Simulation summary

crystal & symmetry & case & method & remark & result & experiment \\
\hline
hexagonal W3NbS8 & P-6m2 & - & GFN1-xTB (tight binding) & - & volume 16.9 Å³/atom & - \\
trigonal InGa3Te2Se2 & P3m1 & - & r2SCAN+D3(BJ)-ATM & - & mean electron effective mass 0.13 m_e & - \\
orthorhombic Hf2TiNbN4 & Imma & Imma order with 62% unlike pairs & DFT-r2SCAN & - & density 10.58 g/cm³; mean distance to the nearest neighbour 2.204 Å; lattice constant a 6.279 Å; lattice constant b 8.852 Å; lattice constant c 6.254 Å & - \\
rutile tin(IV) oxide & P42/mnm & -1.5% uniaxial strain along [001] & DFT-PBE & - & lattice constant a 4.859 Å; lattice constant c 3.194 Å; density 6.638 g/cm³; mean distance to the nearest neighbour 2.080 Å; shortest distance from O to its first shell of neighbours 2.080 Å; longest distance from O to its first shell of neighbours 2.103 Å & unstrained SnO2 (P42/mnm): a = 4.74 Å, density = 6.95 g/cm³ (298 K) \\
GaAl & C2/m & +3% biaxial strain in the (001) plane & MACE-MPA-0 (machine-learned potential) & - & volume 17.6 Å³/atom & - \\
cubic Pt (platinum) & Fm-3m & - & DFT-PBEsol & - & density of states within about 0.2 eV of the Fermi level 1.787 states/eV per atom; mean Fermi velocity 4.305 10⁵ m/s; shear modulus (Hill average) 67.88 GPa; Young's modulus (Hill average) 188.9 GPa; elastic constant C11 360.0 GPa; elastic constant C12 254.8 GPa & shear modulus = 59.7 GPa, Young's modulus = 170 GPa (fcc), C11 = 347 GPa (cubic, single crystal, 298 K), C12 = 250.7 GPa (fcc, 298 K) \\
tetragonal LuTaO4 (lutetium orthotantalate) & P-4m2 & - & DFT-PBEsol & - & lowest optical phonon at the zone centre (negative if imaginary) -126.4 cm⁻¹ & - \\
Bi2CrCoO6 & P4mm & - & DFT-PBEsol & - & computed band gap 0.00 eV & - \\
orthorhombic Na3VAs2Cl2 & Fmm2 & at 0.5 GPa & AM05 & doubtful & mean electron effective mass 2.44 m_e & - \\
RhPt2Ni & P3m1 & on the lattice of RhCo2Ni & DFT-r2SCAN & - & density of states within about 0.2 eV of the Fermi level 1.178 states/eV per atom; mean Fermi velocity 3.698 10⁵ m/s; spin polarisation near the Fermi level -26.50 %; largest spin moment on one atom 0.888 μB & - \\
NiRu3Si8 & Pm-3m & - & vdW-DF-C09 & - & density of states within about 0.4 eV of the Fermi level 0.487 states/eV per atom & - \\
hcp Fe & P63/mmc & - & DFT-r2SCAN & - & volume 9.9 Å³/atom & Fe (Im-3m): volume = 11.64 Å³/atom (10 K, diffraction) \\
triclinic SnSiGe2O8 & P-1 & - & DFT-r2SCAN & - & lattice constant a 4.462 Å; lattice constant b 5.293 Å; lattice constant c 5.294 Å; density 6.061 g/cm³; mean distance to the nearest neighbour 1.841 Å & - \\
rhombohedral elemental antimony & R-3m & +4.5% shear strain between [0001] and [1-100] & DFT-PBEsol & without LO-TO splitting & highest zone-center phonon frequency 134 cm-1 & unstrained Sb (R-3m): highest zone-centre phonon = 150.8 cm⁻¹ (single crystal, 290 K, femtosecond pump-probe reflectivity) \\
GaAlN2 & R3m & - & DFT-r2SCAN & - & volume 10.9 Å³/atom & - \\
hexagonal RhCo3 & P-6m2 & - & DFT-PBEsol & - & volume 11.3 Å³/atom & - \\
monoclinic HfZrGe2O8 & P2 & on the lattice of HfZrTi2O8 & DFT-r2SCAN & - & computed band gap 3.64 eV & - \\
monoclinic Nb2Mo2CN3 & P2/m & - & DFT-PBE & - & computed band gap 0.00 eV & - \\
monoclinic InGaAl2N4 & Pm & - & DFT-PBE & - & lattice constant a 5.266 Å; lattice constant b 3.246 Å; lattice constant c 5.687 Å; density 5.032 g/cm³; mean distance to the nearest neighbour 1.936 Å; β of the conventional cell 90.18 ° & - \\
monoclinic Y2AlN3 & C2/m & - & HSEsol & - & computed smallest direct gap 1.548 eV & - \\
trigonal ordered Hg0.5Zn0.5Se & P3m1 & +1% biaxial strain in the (0001) plane & DFT-PBEsol & - & energy relative to the unstrained cell 1.340 meV/atom; mean in-plane stress, positive in tension 0.895 GPa & - \\
IrIn & Pm-3m & +3% biaxial strain in the (001) plane & PET-OMat-S (machine-learned potential) & - & energy relative to the unstrained cell 10.25 meV/atom; mean in-plane stress, positive in tension 4.818 GPa & - \\
cubic BaTiO3 & Pm-3m & started as Pmmm & r2SCAN+rVV10 & - & formation energy -3.53 eV/atom & BaTiO3 (P4mm): formation enthalpy = -1659.8 kJ/mol (298 K) \\
orthorhombic K2Zn3P2Br2 & Ima2 & +3% shear strain between [001] and [100] & HSE06@PBE & - & computed smallest direct gap 3.053 eV & - \\